Calculated properties

Mg2Sc3Ag [P4/mmm]
functional: r2SCAN
calculated band-gap energy: 0.00 eV

BaCaCdAg [Amm2, No. 38]
functional: vdW-DF2
calculated band-gap energy: 0.00 eV

W4Mo2C3Si3 [P3m1, No. 156]
functional: r2SCAN+SOC
calculated band-gap energy: 0.00 eV

LaScN2 [P3m1]
functional: M06
calculated band-gap energy: 1.39 eV

CoCu4 [C2/m, No. 12]
functional: PBEsol
calculated band-gap energy: 0.00 eV

Ag3TaS3Te [R3m, No. 160]
functional: LDA+SOC
calculated band-gap energy: 1.41 eV

LiKO [R3m, No. 160]
functional: PBEsol
calculated band-gap energy: 1.91 eV

SnGe5Se5Te [P3m1, No. 156]
functional: HSE06
calculated band-gap energy: 0.60 eV

ferroelectric lithium niobate [R3c, No. 161]
functional: r2SCAN0
calculated band-gap energy: 6.11 eV
measured: optical gap 3.7 eV (298 K)

Nowotny–Juza lithium zinc nitride
functional: HSE06
calculated band-gap energy: 1.91 eV
measured: band gap 1.98 eV (photoacoustic spectroscopy)

AgInCl3Br [P1]
functional: mTASK
calculated band-gap energy: 4.05 eV

CsSrCO3F [P-6m2, No. 187]
functional: HSE06
calculated band-gap energy: 6.06 eV

BeZnSi2P4 [I-4, No. 82]
functional: AK13
calculated band-gap energy: 2.21 eV

Ag4Zn2Si2Se3S5 [P1, No. 1]
functional: GW (G0W0@r2SCAN)
calculated band-gap energy: 2.61 eV

CaNi4AsP2 [P4/mmm]
functional: PBEsol+DMFT
calculated band-gap energy: 0.00 eV

BaSrTa4O12 [P2/m, No. 10]
functional: r2SCAN
calculated band-gap energy: 3.61 eV

CuInSn [R-3m, No. 166]
functional: HSE06
calculated band-gap energy: 0.00 eV

MgMoRh2 [P4/mmm, No. 123]
functional: HSE06
calculated band-gap energy: 0.00 eV

Ti5MoAl2C4 [P3m1, No. 156]
functional: PBEsol
calculated band-gap energy: 0.00 eV

ZrTa3Si4Te4 [I4mm, No. 107]
functional: r2SCAN
calculated band-gap energy: 0.00 eV

GeS2 (germanium disulfide) [Pna21, No. 33], at the lattice parameters of SiS2
functional: HSE06
calculated band-gap energy: 3.36 eV
measured: unstrained GeS2 (phase not stated): band gap 3.4 eV

Ti2Cu3Ag [P-6m2, No. 187]
functional: r2SCAN
calculated band-gap energy: 0.00 eV

AlN [F-43m], +4.5% uniaxial strain along [001], other dimensions held
functional: DD-RSH-CAM
calculated band-gap energy: 5.24 eV
measured: unstrained AlN (zinc blende, F-43m): band gap 5.34 eV (indirect)

LiYS2 [R-3m, No. 166]
functional: WC
calculated band-gap energy: 1.84 eV

MgZr3 [I4/mmm, No. 139], +1.5% (001) biaxial strain, out-of-plane dimension fixed
functional: LDA
calculated band-gap energy: 0.00 eV

Zn2C [P63/mmc, No. 194]
functional: HSE12+SOC
calculated band-gap energy: 0.00 eV

CaMgTl2I6 [Pm, No. 6]
functional: DD-RSH-CAM
calculated band-gap energy: 4.14 eV

HInO2 [R3m, No. 160]
functional: DSH
calculated band-gap energy: 5.26 eV
measured: HInO2 (phase not stated): band gap 3.7 eV

Nb4InC2O [P-6m2, No. 187]
functional: rSCAN
calculated band-gap energy: 0.00 eV

MgZn3S2Se2 [R3m, No. 160], ε_[0001] = +1%, uniaxial
functional: evGW0@r2SCAN
calculated band-gap energy: 3.03 eV

Rb2MoCl4Br2 [I4/mmm, No. 139]
functional: HISS
calculated band-gap energy: 2.23 eV

ordered Ge0.75Si0.25 [R3m, No. 160], -1% (0001) biaxial strain
functional: GW (G0W0@HSE06)
calculated band-gap energy: 0.99 eV